Calculated properties

Crystal, Symmetry, Case, Method, Remark, Result, experiment
Zr₄Ta₄Ag₃Au, "I4mm, No. 107", -, EAM (force field), doubtful: it relaxed to a cell whose proportions differ from the given one's by over 8%, cell volume per atom 19.6 Å3/atom, -
Nb₂CuCS₂, "P3m1, No. 156", "(112̄0) plane strained biaxially by -1.5%, remaining dimensions unchanged", PBEsol, -, wavenumber of the lowest-lying optical phonon at the Brillouin zone centre (negative if imaginary) 102.9 cm⁻¹, -
Pb₄Sn₂SeSTe₄, "Cm, No. 8", -, r2SCAN, -, enthalpy of formation -0.47 eV atom⁻¹, -
ordered Zr₃Mo₀.₅W₁.₅, "Amm2, No. 38", -, SG4, -, calculated bandgap energy 0.00 eV, -
Ba₂Zn₄BiP₃, "C222, No. 21", -, MACE-MPA-0 (machine-learned potential), doubtful: it relaxed to a cell whose proportions differ from the given one's by over 8%, transverse elastic wave velocity in the polycrystal 1.719 km/s; Debye temperature from elastic wave velocities 204.0 K, -
KNaTa₂O₆, "Fm3̄m, No. 225", under biaxial strain of -3% in the (001) plane, B1WC, -, calculated bandgap energy 3.57 eV, -
KNa₂PO₄, "I4̄2m, No. 121", -, PET-OMAD-S (machine-learned potential), without LO-TO splitting, ω_max(Γ) 968 cm⁻¹, -
BeZn₃Te₄, "P4̄m2, No. 115", under biaxial strain of +1.2% in the (100) plane, r2SCAN, -, lattice parameter c 12.20 Å; mass per unit volume 5.402 g cm⁻³; avg. NN distance r_NN 2.594 Å; min. Te–1NN distance 2.507 Å; longest Te bond length in the first coordination shell 2.658 Å; perpendicular strain ε_⊥ along the (100) normal -0.725 %, -
magnesium telluride, "P4₂/mnm, No. 136", at 0.5 gigapascals, GLLB-SC, -, calculated bandgap energy 4.56 eV, MgTe (F-43m) at ambient pressure: band gap = 3.67 eV (2 K)
half-Heusler MgPtSn, -, -, PBEsol+SOC, -, mean density of states in a window of roughly ±0.2 eV centred on E_F 0.436 states/eV per atom; ⟨v_F⟩ 9.123 10⁵ m/s; VRH shear modulus G 35.02 GPa; E_Hill 94.29 GPa; C11 146.4 GPa; C12 79.87 GPa, -
Mg₂InPN₄, "Pmn2₁, No. 31", -, r2SCAN, -, enthalpy of formation -0.86 eV atom⁻¹, -
TaVMoRu, "F4̄3m, No. 216", -, PET-OMat-S (machine-learned potential), -, compression modulus 229 GPa, -
SNF, "P4̄2₁c, No. 114", -, rVV10, -, wavenumber of the lowest-lying optical phonon at the Brillouin zone centre (negative if imaginary) 48.50 cm⁻¹, -
Bi2O2Te, I4/mmm, -1.6% biaxial strain in the (001) plane, TPSS, -, mean density of states in a window of roughly ±0.2 eV centred on E_F 0.062 states/eV per atom; ΔE vs. the undeformed cell 5.737 meV atom⁻¹; mean biaxial stress (tension positive) -2.828 GPa, -
Ti2ZrNi, P4/mmm, -, HSE06, -, Debye temperature from elastic wave velocities 400.2 K, -
Ba₂ZrPtO₆, "Fm3̄m, No. 225", -, HSE06, -, calculated bandgap energy 3.30 eV, -
ZrAuCu, "I4mm, No. 107", -, LDA, -, cell volume per atom 16.3 Å3/atom, -
Zr₅Co₄Cu, "P4/mmm, No. 123", -, PET-OMat-S (machine-learned potential), without LO-TO splitting, ω_max(Γ) 215 cm⁻¹, -
NaBC, P63/mmc, -, TM, -, photon energy at which the absorption coefficient reaches 10 μm⁻¹ 1.434 eV; R(589 nm) 29.86 %; index of refraction at 589 nm 2.998; extinction coefficient at 589 nm 1.056; index of refraction at 193 nm 1.729; extinction coefficient at 193 nm 1.381, -
Sc₂ZnC, "P6₃/mmc, No. 194", -, HSEsol, -, mean density of states in a window of roughly ±0.2 eV centred on E_F 0.625 states/eV per atom, -
LaNi₂SbAs, "Cmcm, No. 63", -, PBEsol, -, wavenumber of the lowest-lying optical phonon at the Brillouin zone centre (negative if imaginary) -46.32 cm⁻¹, -
copper germanium telluride, "Imm2, No. 44", under biaxial strain of -2% in the (010) plane, PBEsol, -, mean density of states in a window of roughly ±0.2 eV centred on E_F 0.169 states/eV per atom; ΔE vs. the undeformed cell 7.096 meV atom⁻¹; mean biaxial stress (tension positive) -2.194 GPa, -
TlScCl2F4, C2/m, -, r2SCAN, -, ε_s 9.9, -
barium aluminum niobate, "Fm3̄m, No. 225", -, PET-OMat-S+D3(BJ) (machine-learned potential), -, cell volume per atom 12.9 Å3/atom, -
Ni₄BC, "P4/mmm, No. 123", -, OFR2, -, mean density of states in a window of roughly ±0.2 eV centred on E_F 0.245 states/eV per atom, -
La₁₀CuAu, "I4/mmm, No. 139", -, r2SCAN+rVV10+SOC, -, cell volume per atom 31.9 Å3/atom, -
BaCaSnF₈, "Cm, No. 8", -, PBEsol, -, compression modulus 53 GPa, -
SrInGeH, "P3m1, No. 156", -, HISS, -, compression modulus 46 GPa, -
Ba₂HfS₂Se₂, "I4/mmm, No. 139", under biaxial strain of +2.4% in the (001) plane, DD-r2SCANH, -, calculated bandgap energy 1.80 eV, -
MgAgAs-type ScAuSn, -, -, PBEsol, -, enthalpy of formation -0.83 eV atom⁻¹, -
AgSc₂In, "P4/mmm, No. 123", -, PET-OMat-S (machine-learned potential), -, VRH shear modulus G 29.90 GPa; E_Hill 78.82 GPa; C11 129.0 GPa; C12 20.44 GPa; C13 66.61 GPa; C33 84.43 GPa, -
L12 TiAl3, Pm-3m, -0.5% biaxial strain in the (001) plane, EAM (force field), -, wavenumber of the lowest-lying optical phonon at the Brillouin zone centre (negative if imaginary) 228.4 cm⁻¹, -